Computed values

lanthanum oxyfluoride (110) (space group F-43m) (10.2-Å-thick slab) was studied in HSE06@PBE, where its computed minimum vertical band gap equals 5.294 eV. The (100) surface of rutile GeO2 (space group P42/mnm) (6.6 Å film) was studied in PBE+D3(BJ), where its computed minimum vertical band gap equals 2.416 eV. In experiments on bulk GeO2 (rutile, P42/mnm), the band gap is 4.68 eV. SnSiGe2 (space group I-42d) was studied in HSE06@PBE, where its computed minimum vertical band gap equals 1.029 eV. Within r²SCAN, the (111) surface of C (space group Fd-3m) (8.2 Å film, hydrogen-capped) is found to have a computed minimum vertical band gap of 3.258 eV. When bulk C (Fd-3m) is measured, the smallest direct gap is 7.3 eV (ultraviolet reflectance with Kramers-Kronig analysis).